HSE06 hybrid DFT predicts that ScCu2InO4 in P-3m1 has a calculated minimum direct band gap of 2.880 eV.

HSE06@PBE predicts that CdZn2SSe2 in Cm (+1% uniaxial strain along [100]) has a calculated minimum direct band gap of 1.831 eV.

DFT (PBE) gives ordered Ba0.5Sr0.5TiO3 in #107 a calculated minimum direct band gap of 1.859 eV. When Ba0.5Sr0.5TiO3 (alloy, Pm-3m) is measured, the smallest direct gap is 3.96 eV (film, optical transmittance).

HSE06@PBE predicts that laffittite (AgHgAsS3) (-3% biaxial strain in the (001) plane) has a calculated minimum direct band gap of 2.287 eV. When unstrained AgHgAsS3 (Cc) is measured, the optical gap is 1.9 eV (at an unstated temperature).

GW (G0W0@PBE) predicts that 2H-LiNbS2 (at 4 GPa) has a calculated minimum direct band gap of 1.980 eV.

HSE06@PBE predicts that PtP2SnSe6 in #5 (-0.5% uniaxial strain along [001]) has a calculated minimum direct band gap of 1.299 eV.

HSE06 hybrid DFT gives CdSnO3 in #155 (+3% biaxial strain in the (0001) plane) a calculated minimum direct band gap of 2.035 eV. Experiment gives unstrained CdSnO3 (Pnma) an optical gap of 3.0 eV (at an unstated temperature).

HSE06@PBE gives LiLaSn2O6 in #225 a calculated minimum direct band gap of 3.133 eV.

LAK gives wurtzite CdSe (-1.5% uniaxial strain along [0001]) a calculated minimum direct band gap of 1.292 eV. As measured, unstrained CdSe (α, P63mc) has a band gap of 1.74 eV (298 K).

PBE0@PBE predicts that Pb4Ta2O9 in #164 has a calculated minimum direct band gap of 4.422 eV.

HSE06@PBE predicts that ordered Ge0.25Si0.75O2 in #47 (+2.25% shear strain between [001] and [100]) has a calculated minimum direct band gap of 5.968 eV.

GW (G0W0@PBEsol) predicts that cubic BaSnO3 in Pm-3m has a calculated minimum direct band gap of 1.834 eV. In experiments on it, the smallest direct gap is 3.5 eV (cubic perovskite, approximate).

HSE06@PBE gives ordered Sr0.5Ba0.5HfO3 in #123 a calculated minimum direct band gap of 5.714 eV.

PBE0 gives rutile SnO2 (+1.5% biaxial strain in the (001) plane) a calculated minimum direct band gap of 2.945 eV. When unstrained SnO2 (P42/mnm) is measured, the band gap is 3.6 eV (300 K, optical).

r²SCAN+D3(BJ) predicts that TlNaF2 in #166 has a calculated minimum direct band gap of 3.102 eV.

DFT (PBEsol) predicts that cristobalite-type BPO4 (+2.25% biaxial strain in the (001) plane) has a calculated minimum direct band gap of 7.361 eV.

HSE06@PBE predicts that K2NaCl3 in #164 has a calculated minimum direct band gap of 6.253 eV.

HSE06@PBE gives NaLiSiH6 in #216 a calculated minimum direct band gap of 2.912 eV.

HSE06 hybrid DFT predicts that a 2D slab of ScTeCl has a calculated minimum direct band gap of 3.063 eV.

HSE06@PBE gives CdCl2 in #136 a calculated minimum direct band gap of 3.827 eV. Experimentally, CdCl2 (R-3m) has a band gap of 6.4 eV (single crystal, near-normal-incidence reflectance).

B3PW91 gives 3C-AlN (+1.5% uniaxial strain along [111], other dimensions held) a calculated minimum direct band gap of 5.707 eV. Measurements on AlN (F-43m) find a smallest direct gap of 5.93 eV (film, spectroscopic ellipsometry).

DFT (PBE) predicts that LiAlH4 in #215 (+1.5% biaxial strain in the (110) plane) has a calculated minimum direct band gap of 5.276 eV.

rev-vdW-DF2 gives Pb3SO6 in #63 a calculated minimum direct band gap of 2.673 eV.

r2SCAN meta-GGA predicts that Sr2HfPbO6 in I4/m has a calculated minimum direct band gap of 3.016 eV.